DFT (r2SCAN) run on LaCuCdAs2 (space group P3m1) finished: volume = 23.3 Å³ per atom
DFT (r2SCAN) run on Y16CoSe15S16 (space group P1) finished: volume = 24.0 Å³ per atom
DFT (r2SCAN) run on Ga14AlVO24 (space group P1) finished: volume = 10.5 Å³ per atom
DFT (r2SCAN) run on Ti4N (space group Pm-3m) finished: volume = 14.4 Å³ per atom
r²SCAN+rVV10 run on Cs3(O2)2 (space group Fdd2) finished: volume = 23.5 Å³ per atom
r²SCAN+U+rVV10 run on rocksalt calcium oxide (space group Fm-3m) finished: volume = 13.7 Å³ per atom; vs measured: volume = 13.92 Å³/atom (300 K, diffraction)
DFT (r2SCAN) run on BiAsS3 (space group Pna21) finished: volume = 26.3 Å³ per atom
DFT (r2SCAN) run on Y2Ge (space group P-62m) finished: volume = 25.9 Å³ per atom
DFT (r2SCAN) run on Y3Ni (space group Pnma) finished: volume = 26.7 Å³ per atom
DFT (r2SCAN) run on Ta2RhH2 (space group I4/mmm) finished: volume = 10.8 Å³ per atom
DFT (r2SCAN) run on Cu2GeS3 (copper germanium sulfide) (space group Imm2) finished: volume = 18.4 Å³ per atom
DFT (r2SCAN) run on W23Rh48Ge (space group Pm) finished: volume = 14.3 Å³ per atom
hybrid DFT (HSE06) run on Li5Fe7O12 (space group C2) finished: volume = 9.0 Å³ per atom
DFT (r2SCAN) run on SrPd5Sn3 (space group Pnma) finished: volume = 20.0 Å³ per atom
DFT (r2SCAN) run on Ta4In (space group C2/m) finished: volume = 18.7 Å³ per atom
DFT (r2SCAN) run on YbAgGe (space group P-62m) finished: volume = 20.6 Å³ per atom; vs measured: volume = 19.81 Å³/atom (diffraction)
r²SCAN+rVV10 run on K7NaPb4Cl16 (space group Cm) finished: volume = 30.0 Å³ per atom
r²SCANh run on NbCr11Si24 (space group F222) finished: volume = 11.7 Å³ per atom
r²SCAN+U run on MgV4O10 (space group P-1) finished: volume = 12.1 Å³ per atom
DFT (r2SCAN) run on K2GeTe3O12 (space group R-3m) finished: volume = 13.8 Å³ per atom
hybrid DFT (HSE06) run on KTP-type silver titanyl phosphate finished: volume = 13.1 Å³ per atom
r²SCAN+rVV10 run on BiCd4O(BO3)3 (space group Cm) finished: volume = 12.1 Å³ per atom; vs measured: volume = 12.21 Å³/atom (293 K, diffraction)
DFT (r2SCAN) run on BaGe5 (space group Imma) finished: volume = 23.8 Å³ per atom; vs measured: volume = 23.24 Å³/atom (293 K, diffraction)
DFT (r2SCAN) run on Ca3As2 (space group R-3c) finished: volume = 31.1 Å³ per atom